{"compound": "SiO2", "space_group": "C2221", "system": "at 4 GPa", "method": "GGA-PBEsol", "remark": "without LO-TO splitting", "top zone-centre optical mode [cm-1]": 1255, "experiment": "SiO2 (P42/mnm) at ambient pressure: highest zone-centre phonon = 966.2 cm⁻¹ (Raman)"}